Simulation summary

| crystal | space group | system | measured | theory | result |
|---|---|---|---|---|---|
| 15R-ZnS | - | gallium incorporated on the zinc sublattice (Ga<sub>Zn</sub>) (site 4 of 5), sublattice concentration 1/20 | - | r2SCAN | cell length a 3.821 angstrom; lattice parameter c 47.01 angstrom; average bond length at the dopant site (4 nearest neighbors) 2.453 angstrom; relative change in volume per atom 1.240 % |
| TiGeSi<sub>2</sub>N<sub>4</sub>O<sub>2</sub> | P1 | - | - | PBE | cell length a 5.122 angstrom; lattice constant b 5.460 angstrom; lattice parameter c 5.464 angstrom |
| Zr<sub>2</sub>Co<sub>6</sub>Cu<sub>6</sub>P<sub>7</sub> | Pm | carbon incorporated on the phosphorus sublattice (C<sub>P</sub>) (site 6 of 7), C doping level: 14.3% | - | PBE | cell length a 8.974 angstrom; lattice constant b 3.615 angstrom; lattice parameter c 9.127 angstrom; average bond length at the dopant site (7 nearest neighbors) 2.291 angstrom; relative change in volume per atom -1.844 % |
| InAl<sub>2</sub>P<sub>2</sub>As | Imm2 | cadmium incorporated on the indium sublattice (Cd<sub>In</sub>), sublattice concentration 1/5 | - | PBEsol | cell length a 3.923 angstrom; lattice constant b 12.07 angstrom; lattice parameter c 5.740 angstrom; average bond length at the dopant site (4 nearest neighbors) 2.573 angstrom; relative change in volume per atom -0.349 % |
| Na2WO4 | Fd-3m | - | a = 9.13 Å (298 K, diffraction) | r2SCAN | cell length a 9.089 angstrom; density ρ 5.199 g/cm³; nearest-neighbor distance averaged over all atoms 1.955 angstrom; average distance between W and its 4 nearest neighbours 1.784 angstrom |
| TiMo | Cmmm | - | - | PBEsol | cell length a 3.132 angstrom; lattice constant b 4.627 angstrom; lattice parameter c 4.249 angstrom; density ρ 7.756 g/cm³; nearest-neighbor distance averaged over all atoms 2.639 angstrom; smallest interatomic separation 2.639 angstrom |
| Fe<sub>6</sub>CoPt | P4/mmm | - | - | PBEsol | cell length a 4.048 angstrom; lattice parameter c 5.751 angstrom |
| Pt<sub>4</sub>NiSi<sub>5</sub> | P3m1 | aluminum incorporated on the silicon sublattice (Al<sub>Si</sub>) (site 2 of 5), Al doping level: 6.67% | - | PBE | cell length a 3.784 angstrom; lattice parameter c 12.98 angstrom; average bond length at the dopant site (7 nearest neighbors) 2.591 angstrom; relative change in volume per atom 0.145 % |
| GeSiO4 | P21/c | - | - | PBEsol | cell length a 5.119 angstrom; lattice constant b 4.318 angstrom; lattice parameter c 5.118 angstrom |
| ordered AlAs<sub>0.5</sub>P<sub>0.5</sub> | P-4m2 | sulfur incorporated on the phosphorus sublattice (S<sub>P</sub>), S doping level: 10% | - | PBE | cell length a 3.977 angstrom; lattice parameter c 5.597 angstrom; average bond length at the dopant site (4 nearest neighbors) 2.465 angstrom; relative change in volume per atom -0.369 % |
| ordered Ga<sub>0.75</sub>Al<sub>0.25</sub>N | Pm | germanium incorporated on the gallium sublattice (Ge<sub>Ga</sub>) (site 1 of 3), sublattice concentration 1/12 | - | PBEsol | cell length a 5.173 angstrom; lattice constant b 3.173 angstrom; lattice parameter c 5.491 angstrom; average bond length at the dopant site (4 nearest neighbors) 1.899 angstrom; relative change in volume per atom 1.176 % |
| Y<sub>3</sub>Pt<sub>4</sub> | R-3 | - | - | r2SCAN | cell length a 13.21 angstrom; lattice parameter c 5.701 angstrom |
| GeSb<sub>2</sub>Te<sub>4</sub> | R3m | aluminum incorporated on the germanium sublattice (Al<sub>Ge</sub>), sublattice concentration 1/4 | - | rev-vdW-DF2 | cell length a 4.267 angstrom; lattice parameter c 41.21 angstrom; average bond length at the dopant site (3 nearest neighbors) 2.784 angstrom; relative change in volume per atom -0.679 % |
| GeSiN2O | Cm | - | - | PBEsol | cell length a 5.649 angstrom; lattice constant b 9.142 angstrom; lattice parameter c 5.007 angstrom |
| LiBGeO4 | I-4 | - | a = 4.502, c = 6.901 Å (diffraction) | PBEsol | cell length a 4.510 angstrom; lattice parameter c 6.899 angstrom; density ρ 3.654 g/cm³; nearest-neighbor distance averaged over all atoms 1.590 angstrom; smallest interatomic separation 1.475 angstrom |
| InS | P6<sub>3</sub>/mmc | - | InS (Pnnm): density = 5.18 g/cm³ | PBE+D3(BJ) | cell length a 3.884 angstrom; lattice parameter c 16.16 angstrom; density ρ 4.621 g/cm³; nearest-neighbor distance averaged over all atoms 2.535 angstrom; average layer spacing d<sub>avg</sub> 8.079 angstrom |
| GaAlAs2 | P1 | Hg substituting for Ga (site 1 of 3), 1 in 6 | - | LDA | cell length a 3.948 angstrom; lattice constant b 6.586 angstrom; lattice parameter c 10.56 angstrom; average bond length at the dopant site (4 nearest neighbors) 2.560 angstrom; relative change in volume per atom 1.603 % |
| rock-salt LiCl | Fm-3m | - | a = 5.15 Å (rock salt), density = 2.068 g/cm³ (rock-salt, 298 K) | PBE | cell length a 5.142 angstrom; density ρ 2.071 g/cm³; nearest-neighbor distance averaged over all atoms 2.571 angstrom; average distance between Cl and its 6 nearest neighbours 2.571 angstrom |
| ordered Ta<sub>0.5</sub>Nb<sub>0.5</sub>P | Pc | silicon incorporated on the phosphorus sublattice (Si<sub>P</sub>) (site 2 of 2), Si doping level: 25% | - | PBEsol | cell length a 4.724 angstrom; lattice constant b 4.726 angstrom; lattice parameter c 6.128 angstrom; average bond length at the dopant site (6 nearest neighbors) 2.550 angstrom; relative change in volume per atom 1.655 % |
| InGaY2N4 | P-42m | Zn substituting for In, 1 in 4 | - | PBE | cell length a 5.102 angstrom; lattice parameter c 4.852 angstrom; average bond length at the dopant site (4 nearest neighbors) 2.149 angstrom; relative change in volume per atom -1.594 % |
| Zn2SeTe | P-4m2 | Bi substituting for Te, 1 in 8 | - | PBEsol | cell length a 4.143 angstrom; lattice parameter c 5.878 angstrom; average bond length at the dopant site (4 nearest neighbors) 2.623 angstrom; relative change in volume per atom 0.407 % |
| Sn<sub>3</sub>S<sub>2</sub>Se<sub>4</sub> | Cm | - | - | PBE+D3(BJ) | cell length a 19.64 angstrom; lattice constant b 3.787 angstrom; lattice parameter c 5.945 angstrom; density ρ 5.529 g/cm³; nearest-neighbor distance averaged over all atoms 2.655 angstrom; cell angle beta (conventional cell) 90.00 ° |
| ordered Hf<sub>0.5</sub>Ti<sub>0.5</sub>N | C2 | bismuth incorporated on the hafnium sublattice (Bi<sub>Hf</sub>) (site 3 of 3), Bi doping level: 11.1% | - | PBEsol | cell length a 5.401 angstrom; lattice constant b 9.336 angstrom; lattice parameter c 5.409 angstrom; average bond length at the dopant site (6 nearest neighbors) 2.327 angstrom; relative change in volume per atom 2.478 % |
| Ti<sub>2</sub>CN | R-3m | boron incorporated on the nitrogen sublattice (B<sub>N</sub>), sublattice concentration 1/7 | - | PBEsol | cell length a 3.016 angstrom; lattice parameter c 14.78 angstrom; average bond length at the dopant site (6 nearest neighbors) 2.168 angstrom; relative change in volume per atom 1.198 % |